Calculated properties

formula; symmetry; system; theory; remark; result; measured
K4SSe; R-3m; -; r2SCAN meta-GGA; doubtful; hole effective mass (harmonic mean over directions) 3.321 m₀; -
TaW3Nb2; No. 35; -; GGA-PBEsol; without LO-TO splitting; highest-frequency Γ mode without LO–TO splitting 221 cm⁻¹; -
Ta4Nb; No. 2; -; MACE-MPA-0 (machine-learned potential); -; mean atomic volume 18.3 A^3/atom; -
M'-YTaO4; P2/c; +1.5% shear strain between [010] and [100]; HSE06 hybrid DFT; -; calculated bandgap 5.77 eV; YTaO4 (P2/c): optical gap 5.1 eV (at an unstated temperature, from absorption and luminescence, on a powder)
LaLu3O6; Pmn21; +2% biaxial strain in the (100) plane, other dimensions held; r2SCAN+SOC; -; calculated bandgap 2.90 eV; -
BeCu2SiTe4; No. 121; -; PET-OMAD-S (machine-learned potential); -; ΔHf -0.10 eV per atom; -
LaZrNO2; No. 24; -; r2SCAN+D3(BJ); -; static dielectric constant κ 46.0; -
Ga5P4As; No. 44; -; GGA-PBEsol; -; ΔHf -0.39 eV per atom; -
Ce6Ga2ON; No. 225; -; MS-PBEl; -; highest spin moment of any atom 0.625 Bohr magnetons; -
Sc6BCSn2; Fm-3m; -; r2SCAN meta-GGA; -; "average DOS within approximately ±0.4 eV of the Fermi level 0.344 states/eV per atom; G_VRH 81.86 GPa; E_VRH 191.9 GPa; maximum zone-centre phonon frequency ω_max of the modelled cell 559.1 cm⁻¹; mixing enthalpy with respect to Pm-3m Sc3BSn and Pm-3m Sc3CSn -7.338 meV per atom; Poisson's ratio (Voigt–Reuss–Hill average) 0.172"; -
Au2Pd2In; No. 12; -; SevenNet-l3i5 (machine-learned potential); -; ΔHf -0.31 eV per atom; -
In2AlNSb2; No. 119; -; r2SCAN meta-GGA; -; "calculated density 5.553 g/cc; average nearest-neighbor distance ⟨dNN⟩ 2.465 Å; lattice constant a 4.180 Å; cell length c 17.60 Å; mean bond length between the Sb site and its 4 nearest neighbours 2.701 Å"; -
γ-P3N5; Imm2; -; r2SCAN meta-GGA; without LO-TO splitting; highest-frequency Γ mode without LO–TO splitting 1202 cm⁻¹; -
cinnabar-type mercury selenide; -; -; r2SCAN meta-GGA; -; mean atomic volume 27.8 A^3/atom; HgSe (F-43m): volume 28.15 Å³/atom (diffraction)
InCuSe2; R-3m; -; optPBE-vdW; -; ΔHf -0.28 eV per atom; InCuSe2 (I-42d): formation enthalpy -0.52 eV/atom
MgS2; Pa-3; +1% biaxial strain in the (001) plane; GGA-PBEsol; -; calculated minimum direct energy gap 2.488 eV; -